Simulation summary

- VBC [P$\bar{6}$m2]: r²SCAN density of electronic states g(E) within roughly 0.2 eV on either side of the Fermi level 0.526 states/eV per atom, ⟨v$_F$⟩ 4.071 10⁵ m/s
- WNbS$_3$Se, nanosheet, -0.75% uniaxial strain in its plane, at right angles to a shortest lattice vector: r²SCAN density of electronic states g(E) within roughly 0.2 eV on either side of the Fermi level 0.477 states/eV per atom
- In [I4/mmm], at 2 GPa: WC density of electronic states g(E) within roughly 0.2 eV on either side of the Fermi level 0.425 states/eV per atom, ⟨v$_F$⟩ 15.71 10⁵ m/s, direction-averaged ω$_p$ 11.13 eV, ħω_p,ab 11.35 eV, ω$_p$ ∥ c 10.67 eV, ρ$_{0λ}$ averaged over transport directions 6.739 10⁻¹⁶ Ω m²; vs observed: In (I4/mmm) at ambient pressure: plasma energy = 10.9 eV (unrestricted Drude plus two-Lorentz fit)
- ZrW$_2$NbC$_4$ [Pmm2], at 5 GPa: revPBE density of electronic states g(E) within roughly 0.2 eV on either side of the Fermi level 0.588 states/eV per atom
- ordered Ta$_{0.5}$Nb$_{0.5}$C [P$\bar{6}$m2], on the lattice of TaNbN2: GGA-PBE density of electronic states g(E) within roughly 0.2 eV on either side of the Fermi level 0.782 states/eV per atom
- Bi$_2$Ga$_4$Se$_6$Te$_3$, nanosheet: GGA-PBE density of electronic states g(E) within roughly 0.2 eV on either side of the Fermi level 0.210 states/eV per atom
- RuIrSe$_4$ [P2/m]: rVV10 density of electronic states g(E) within roughly 0.2 eV on either side of the Fermi level 1.063 states/eV per atom
- InNaO [P4/mmm], +1.5% biaxial strain in the (001) plane, other dimensions held: revTPSS density of electronic states g(E) within roughly 0.2 eV on either side of the Fermi level 0.222 states/eV per atom, ⟨v$_F$⟩ 5.284 10⁵ m/s
- ScTe [P6$_3$/mmc], +3% uniaxial strain along [11-20]: GGA-PBE density of electronic states g(E) within roughly 0.2 eV on either side of the Fermi level 0.586 states/eV per atom
- ordered Sn$_{0.25}$Si$_{0.25}$Ge$_{0.5}$ [P3m1], +3% uniaxial strain along [11-20], other dimensions held: GGA-PBE density of electronic states g(E) within roughly 0.2 eV on either side of the Fermi level 0.051 states/eV per atom
- RuAl [P2$_1$3]: GGA-PBE density of electronic states g(E) within roughly 0.2 eV on either side of the Fermi level 0.740 states/eV per atom
- LaTi$_2$ScO$_6$ [Cm]: GGA-PBEsol density of electronic states g(E) within roughly 0.2 eV on either side of the Fermi level 0.367 states/eV per atom
- ordered Ga$_{1.5}$Al$_{0.5}$NP [Cm], -1.6% uniaxial strain along [010]: DFT-LDA density of electronic states g(E) within roughly 0.2 eV on either side of the Fermi level 0.046 states/eV per atom, strain energy E$_s$ 2.361 meV per atom, σ (uniaxial, tension positive) -2.932 GPa
- SnSi2 [Fm-3m]: r²SCAN density of electronic states g(E) within roughly 0.2 eV on either side of the Fermi level 0.550 states/eV per atom, ⟨v$_F$⟩ 11.57 10⁵ m/s
- Rh: r²SCAN density of electronic states g(E) within roughly 0.2 eV on either side of the Fermi level 1.244 states/eV per atom, ⟨v$_F$⟩ 6.342 10⁵ m/s, arithmetic mean of the Voigt and Reuss shear moduli 163.9 GPa, E$_{VRH}$ 412.1 GPa, elastic stiffness coefficient c$_{11}$ 448.0 GPa, elastic stiffness coefficient c$_{12}$ 199.8 GPa; vs observed: shear modulus = 149 GPa, Young's modulus = 378.93 GPa (polycrystal, 298 K), C11 = 413 GPa (fcc, 300 K), C12 = 194 GPa (fcc, 300 K)
- MoPt [P4/mmm]: r²SCAN density of electronic states g(E) within roughly 0.2 eV on either side of the Fermi level 0.863 states/eV per atom, ⟨v$_F$⟩ 4.539 10⁵ m/s
- bcc Sb: PBE+rVV10L density of electronic states g(E) within roughly 0.2 eV on either side of the Fermi level 0.592 states/eV per atom, ⟨v$_F$⟩ 14.75 10⁵ m/s
- CoAl$_3$Cu$_2$ [P4mm], at 1.5 GPa: SCAN density of electronic states g(E) within roughly 0.2 eV on either side of the Fermi level 0.419 states/eV per atom
- Nb$_2$Si$_3$C$_5$ [R3m]: SCAN density of electronic states g(E) within roughly 0.2 eV on either side of the Fermi level 0.187 states/eV per atom
- Mg$_2$AuIn [Pmm2], +2% biaxial strain in the (010) plane: LAK density of electronic states g(E) within roughly 0.2 eV on either side of the Fermi level 0.314 states/eV per atom, ⟨v$_F$⟩ 10.60 10⁵ m/s
- InAl$_6$ [C2/m]: GGA-PBEsol (remark: doubtful: the k-mesh, or the interpolation on it, may be too coarse) density of electronic states g(E) within roughly 0.2 eV on either side of the Fermi level 0.397 states/eV per atom
- Li$_3$Pb [Fm$\bar{3}$m], on the lattice of Li3Ga: PBE+D3 density of electronic states g(E) within roughly 0.2 eV on either side of the Fermi level 0.252 states/eV per atom, ⟨v$_F$⟩ 10.07 10⁵ m/s, arithmetic mean of the Voigt and Reuss shear moduli 27.71 GPa, E$_{VRH}$ 70.47 GPa, elastic stiffness coefficient c$_{11}$ 68.16 GPa, elastic stiffness coefficient c$_{12}$ 43.04 GPa
- MoReTe4 [P-6m2]: revPBE density of electronic states g(E) within roughly 0.2 eV on either side of the Fermi level 0.638 states/eV per atom
- CaPd$_2$Ge$_2$ [I4/mmm], +1.5% biaxial strain in the (001) plane: GGA-PBEsol density of electronic states g(E) within roughly 0.2 eV on either side of the Fermi level 0.521 states/eV per atom, strain energy E$_s$ 1.933 meV per atom, average in-plane normal stress (+ tensile, − compressive) 1.093 GPa
- La3Si2 [P4/mbm], at 2 GPa: RPBE density of electronic states g(E) within roughly 0.2 eV on either side of the Fermi level 1.127 states/eV per atom
- ordered Sn$_{0.1}$Ge$_{0.7}$Si$_{0.2}$ [R3m]: GGA-PBE density of electronic states g(E) within roughly 0.2 eV on either side of the Fermi level 0.051 states/eV per atom
- ZrS2 [Fm-3m]: DFT-LDA (remark: doubtful) density of electronic states g(E) within roughly 0.2 eV on either side of the Fermi level 0.234 states/eV per atom
- Zr$_4$CN$_3$ [Pmmm]: GGA-PBEsol density of electronic states g(E) within roughly 0.2 eV on either side of the Fermi level 0.313 states/eV per atom
- PtCu$_2$ [P$\bar{3}$m1], +1.5% biaxial strain in the (0001) plane: SCAN density of electronic states g(E) within roughly 0.2 eV on either side of the Fermi level 0.365 states/eV per atom, ⟨v$_F$⟩ 8.307 10⁵ m/s
- Cd$_4$As$_2$S [P3m1], -3% biaxial strain in the (0001) plane: GGA-PBE density of electronic states g(E) within roughly 0.2 eV on either side of the Fermi level 0.103 states/eV per atom, strain energy E$_s$ 15.98 meV per atom, average in-plane normal stress (+ tensile, − compressive) -2.937 GPa
- Ti$_2$PtPdSi$_4$ [Pm], at 5 GPa: revTPSS density of electronic states g(E) within roughly 0.2 eV on either side of the Fermi level 0.403 states/eV per atom
- ZrMoN$_2$ [P$\bar{3}$m1], at 7.5 GPa: PBE+SOC density of electronic states g(E) within roughly 0.2 eV on either side of the Fermi level 0.304 states/eV per atom